First-principles data

ordered Hf0.875Zr0.125O2 (space group Fm-3m) by r2SCAN0 -> energy of formation -3.8 eV per atom
MoTa8Zr7C16 (space group P-1) by r²SCAN -> shear modulus 205 GPa, Young's modulus 496 GPa
BiInO4 (space group Cmmm) by HSE -> calculated band gap 0.8 eV
Ti4ZnN3 (space group P6_3/mmc) by r²SCAN -> bulk modulus 201 GPa
HgCaO2 (space group R-3m), neutral O vacancy by r²SCAN -> energy of a vacancy of the most electronegative element 2.62 eV, change of the net moment by a vacancy 0.00 μB
Lu2Te4O11 (space group C2/c), (101) surface plane, against: InP by band alignment (HSE06, as a correction to r2SCAN) -> barrier for electrons from InP by HSE06 2.52 eV, barrier for holes from InP by HSE06 0.83 eV, limiting barrier from InP by HSE06 0.83 eV
InBa3N (space group P4/mbm) by r²SCAN -> net moment 0.0 μB per atom
BiAgPd2 (space group Pmma) by r2SCAN+rVV10 -> shear modulus 27 GPa, Young's modulus 75 GPa
Cu8In4Al4Te15Se (space group P1) by HSEsol -> energy of formation -0.5 eV per atom
Al3Zr4 (space group P6/mmm), (11-22) surface plane by r²SCAN -> work function 3.7 eV
Cu3Au-type Ir3Ti by r²SCAN -> root-mean-square Fermi velocity 5.28 10⁵ m/s, plasma frequency along a 5.88 eV, plasma frequency along b 5.88 eV, plasma frequency along c 5.88 eV
PdSrGe3 (space group I4mm) by r2SCAN+rVV10 -> volume 20 Å³ per atom
matlockite-type BaClF (space group P4/nmm) by r2SCAN+rVV10 -> bulk modulus 50 GPa [lab value: bulk modulus 44 GPa (single crystal, 298 K, ultrasonic pulse echo and Brillouin scattering)]
Fe3CrAs4 (space group Pm), (101) surface plane by r²SCAN -> adsorption energy of whole H2 in r2SCAN -0.11 eV
Bi3CuZr5 (space group P6_3/mcm), (21-30) surface plane by r2SCAN+rVV10 -> work function 4.0 eV
Cd4GeSe6 (space group Cc) by HSE -> calculated band gap 1.6 eV [lab value: band gap 1.77 eV (single crystal, direct, photocurrent quantum yield spectra)]
V2FeB2 (space group P4/mbm), transition: Néel by r2SCAN disordered spins -> mean-field Néel temperature from disordered spins 331 K
VCu2CsSe4 (space group Ama2) by r2SCANh -> energy of formation -0.9 eV per atom
AgV4O10 (space group Cm) by r²SCAN -> shear modulus 20 GPa, Young's modulus 56 GPa
TaAlBr8 (space group Cmcm), (101) surface plane by the study of adsorption in HSE06+D4 (starting from r2SCAN+rVV10's structures) -> adsorption energy of CO by HSE06+D4 -0.15 eV
Sn3BaO4 (space group P-62c), interstitial Sc by r2SCAN, against HSE06's band edges -> defect's donor level, below the conduction-band bottom 0.52 eV, defect's acceptor level, above the valence-band top 2.14 eV, defect's deepest level, from the nearer band edge 0.96 eV
Nb2Ti2La2Ba3O15 (space group P-3m1) by r²SCAN -> volume 13 Å³ per atom
rock salt TiN, temperature: 300, grain: 5 by Boltzmann equation in r2SCAN (remark: without scattering by electrons; metallic, and in good metals electrons carry most of the heat; the lattice part leaves out scattering by electrons, so may be too high) -> mean lattice thermal conductivity at 300 K by the Boltzmann equation in r2SCAN 90.20 W/(m K), lattice thermal conductivity in its worst direction at 300 K by the Boltzmann equation in r2SCAN 90.20 W/(m K), ratio of the best direction's lattice thermal conductivity to the worst's at 300 K by the Boltzmann equation in r2SCAN 1.00, mean lattice thermal conductivity in grains of 5 nm at 300 K by the Boltzmann equation in r2SCAN 5.01 W/(m K) [lab value: thermal conductivity 29 W/(m K) (ceramic, typical technical grade)]
VO (space group Pmmn) by r2SCAN+U -> calculated least direct gap 2.70 eV